Crystal & Symmetry & Case & Functional & Result & lab value \\
\hline
tausonite (O$_3$SrTi) & - & - & DFT-r2SCAN & shear modulus (Hill average) 122.0 GPa; Young's modulus (Hill average) 301.1 GPa; elastic constant C11 351.2 GPa; elastic constant C12 106.8 GPa; elastic constant C44 122.0 GPa & shear modulus = 116.78 GPa (perovskite, 298 K, Hill average of single-crystal elastic constants, ultrasonic pulse), Young's modulus = 285 GPa, C11 = 318.1 GPa (single crystal, 293 K, ultrasonic), C12 = 103 GPa (cubic perovskite), C44 = 123.6 GPa (single crystal, 293 K, ultrasonic) \\
orthorhombic Cd$_2$Te$_3$Zn & Imm2, No. 44 & - & PET-OMAD-S+D3(BJ) (machine-learned potential) & shear modulus (Hill average) 16.29 GPa; Young's modulus (Hill average) 43.88 GPa; Poisson's ratio (Hill average) 0.347; longitudinal speed of sound in a polycrystal 3.390 km/s; transverse speed of sound in a polycrystal 1.642 km/s; elastic Debye temperature 175.2 K & - \\
trigonal Mg$_6$S$_3$SeTe$_2$ & P31m, No. 157 & - & PET-OMAD-S (machine-learned potential) & shear modulus (Hill average) 12.18 GPa; Young's modulus (Hill average) 33.46 GPa; elastic constant C11 63.86 GPa; elastic constant C12 37.92 GPa; elastic constant C13 33.03 GPa; elastic constant C33 62.09 GPa & - \\
trigonal AsGa$_2$InN$_2$ & P3m1, No. 156 & - & MACE-MPA-0 (machine-learned potential) & shear modulus (Hill average) 37.72 GPa; Young's modulus (Hill average) 99.01 GPa; elastic constant C11 139.9 GPa; elastic constant C12 60.24 GPa; elastic constant C13 58.22 GPa; elastic constant C33 160.5 GPa & - \\
rock-salt BaSe & - & external pressure of 0.5 GPa & PET-OMat-S (machine-learned potential) & shear modulus (Hill average) 21.19 GPa; Young's modulus (Hill average) 53.44 GPa; elastic constant C11 83.92 GPa; elastic constant C12 13.97 GPa; elastic constant C44 14.97 GPa & - \\
monoclinic CoCu$_2$In$_6$Pd$_3$ & P2/m, No. 10 & - & PET-OMat-S (machine-learned potential) & shear modulus (Hill average) 36.64 GPa; Young's modulus (Hill average) 96.62 GPa; Poisson's ratio (Hill average) 0.319; longitudinal speed of sound in a polycrystal 4.061 km/s; transverse speed of sound in a polycrystal 2.095 km/s; elastic Debye temperature 258.2 K & - \\
orthorhombic AlGa$_2$Sb$_3$ & Imm2, No. 44 & - & PET-OMat-S (machine-learned potential) & shear modulus (Hill average) 29.49 GPa; Young's modulus (Hill average) 73.25 GPa & - \\
cubic CdCl$_3$K & Pm$\bar{3}$m, No. 221 & - & r²SCAN+rVV10 & shear modulus (Hill average) 15.49 GPa; Young's modulus (Hill average) 40.98 GPa; elastic constant C11 72.32 GPa; elastic constant C12 21.62 GPa; elastic constant C44 11.01 GPa & - \\